Computed values

With PBE, we obtain for trigonal KTlCl₂ in P3̄m1, trigonal a mean electron effective mass of 0.46 m_e.

Calculations on Zr4CN3 in Cmmm (+1% uniaxial strain along [001]) with LDA yield a density of states within about 0.2 eV of the Fermi level of 0.276 states/eV per atom, an energy relative to the unstrained cell of 1.421 meV/atom and a uniaxial stress, positive in tension of 3.927 GPa.

Calculations on Heusler NbRu₂Al with r²SCAN yield a Poisson's ratio (Hill average) of 0.272, a longitudinal speed of sound in a polycrystal of 6.859 km/s, a transverse speed of sound in a polycrystal of 3.837 km/s and an elastic Debye temperature of 519.2 K.

With PBE+U, we obtain for HfVO4 in I41md a largest spin moment on one atom of 1.013 μB.

Calculations on W2S3Se in P3m1 (+0.5% biaxial strain in the (0001) plane) with PBE+D3(BJ) yield a theoretical smallest direct gap of 1.364 eV.

Calculations on chalcopyrite CuTlSe₂ (-0.75% biaxial strain in the (110) plane) with PET-OMAD-S (machine-learned potential) yield an energy relative to the unstrained cell of 0.770 meV/atom and a mean in-plane stress, positive in tension of -0.665 GPa.

With CHGNet 0.3.0 (machine-learned potential), we obtain for Ca3WO6 in R-3 (+2% biaxial strain in the (0001) plane, other dimensions held) an energy relative to the unstrained cell of 7.349 meV/atom and a mean in-plane stress, positive in tension of 3.975 GPa.

With r²SCAN, we obtain for trigonal Cs₂PtC₂ in P3̄m1, trigonal a volume of 29 Å³/atom. When it is measured, the volume is 28.71 Å³/atom (diffraction).